Simulation summary

At the DFT (PBEsol) level, CuCoSi4 (space group R-3m, #166) (at 4 GPa) shows a mean atomic volume of 13.1 Å³ per atom.
At the DFT-LDA level, InHgPt (space group R3m, #160) shows an electronic DOS in a window of about ±0.4 eV centered on the Fermi energy of 0.412 states/eV per atom.
At the GFN1-xTB (tight binding) level, Ge3Si (space group Cm) (-3% biaxial strain in the (001) plane) shows a mean atomic volume of 23.0 Å³ per atom.
At the DFT (r2SCAN) level, Ag2CuSn (space group P3m1) shows an E_f of 0.21 eV atom⁻¹.
According to GFN1-xTB (tight binding), ordered In0.5Ga0.5N (space group P3m1, #156) (+4.5% biaxial strain in the (0001) plane) has an energy relative to the unstrained structure of 27.34 meV per atom and an average in-plane stress (tensile positive) of 6.136 GPa.
At the PBE+D3 level, Ruddlesden-Popper Sr2SnO4 (space group I4/mmm) (-1% biaxial strain in the (100) plane) shows a mh* (harmonic average over directions) of 1.335 m_0.
According to DFT (PBEsol), BiPb (space group P-6m2, #187) has an a-axis lattice constant of 3.411 Å, a c-axis lattice parameter of 5.956 Å, a theoretical density of 11.52 g/cm3 and an average nearest-neighbor distance of 3.411 Å.
According to HSE06@PBE, SnGeO4 (space group P21/c) (+1.5% biaxial strain in the (100) plane) has a calculated direct band gap of 2.303 eV.
According to DFT (PBEsol), Ru2MoTi (space group P4/mmm, #123) (on the lattice of TiTaRu2) has an average nearest-neighbor distance of 2.652 Å and an average distance from the Mo site to its 14 nearest neighbors of 2.888 Å.
At the PBE+U level, VO (space group R-3m, #166) (-1% uniaxial strain along [0001]) shows a net magnetization of 0.00 Bohr magnetons per atom.
At the PBE+D3(BJ) level, Mg5S2Se2Te (space group I-4m2) shows a mh* (harmonic average over directions) of 0.641 m_0.
At the PET-MAD-S 1.6 (machine-learned potential) level, SnSi2O6 (space group C222, #21) shows a mean atomic volume of 16.2 Å³ per atom.
At the LAK level, MnNi3F8 (space group P2/m) shows a calculated band-gap energy of 1.98 eV.
According to PBE+U, V2MnP2O10 (space group Fdd2, #43) has a max. atomic spin moment ms of 4.700 μB.
According to WC, ScLuO3 (space group C2/m, #12) has a mean atomic volume of 12.9 Å³ per atom.
According to WC, ordered K0.5Na0.5HTe (space group Pm, #6) (+3.6% uniaxial strain along [010], other dimensions held) has an electron effective mass m* of 0.28 m_0.
According to HSE06@PBE, ordered ZnS0.875Te0.125 (space group P3m1, #156) (+1.2% uniaxial strain along [11-20]) has a calculated direct band gap of 0.939 eV.
According to MACE-MPA-0 (machine-learned potential), MoCoNi (space group I4mm) has a second-order elastic constant C44 of 126.2 GPa, a Hill-averaged Poisson ratio of 0.335, a polycrystalline longitudinal sound velocity of 5.393 km s⁻¹, a vt (polycrystal) of 2.685 km s⁻¹ and a Debye characteristic temperature from elastic data of 386.5 K.
According to MS2, PdNiAs (space group P-62m, #189) has an electronic DOS in a window of about ±0.2 eV centered on the Fermi energy of 0.681 states/eV per atom.
According to GW (G0W0@PBEsol), ordered GaP0.25As0.75 (space group Pm, #6) has a calculated band-gap energy of 1.40 eV. Measurements on GaP0.25As0.75 (alloy, F-43m) find a band gap of 1.72 eV (film, photoluminescence).
According to DFT-LDA, Ni (space group Fm-3m, #225) has an electronic DOS in a window of about ±0.2 eV centered on the Fermi energy of 1.636 states/eV per atom, a Fermi velocity averaged over the Fermi surface of 2.900 10⁵ m/s, a spin polarization P close to the Fermi level of -78.26 %, a Voigt–Reuss–Hill shear modulus of 116.8 GPa, a VRH Young's modulus of 304.1 GPa and a second-order elastic constant C11 of 354.3 GPa. When it is measured, the shear modulus is 75 GPa (fcc), the Young's modulus is 199.5 GPa (soft) and the C11 is 246.5 GPa (cubic, single crystal, 298 K).
At the DFT (PBEsol) level, EuCd2Ag3 (space group Cmmm) shows an E_f of -0.22 eV atom⁻¹.
At the hybrid DFT (HSE06) level, a two-dimensional crystal of NiCdCl4 shows a calculated band-gap energy of 4.43 eV.
At the DFT (PBE) level, bcc Mo shows an electronic DOS in a window of about ±0.2 eV centered on the Fermi energy of 0.633 states/eV per atom, a Fermi velocity averaged over the Fermi surface of 7.715 10⁵ m/s, a Voigt–Reuss–Hill shear modulus of 119.5 GPa, a VRH Young's modulus of 310.5 GPa, a second-order elastic constant C11 of 458.0 GPa and a second-order elastic constant C12 of 157.6 GPa. In experiments on Mo (Im-3m), the shear modulus is 122.9 GPa, the Young's modulus is 317 GPa (bcc, 294 K), the C11 is 460 GPa (bcc) and the C12 is 176 GPa (bcc).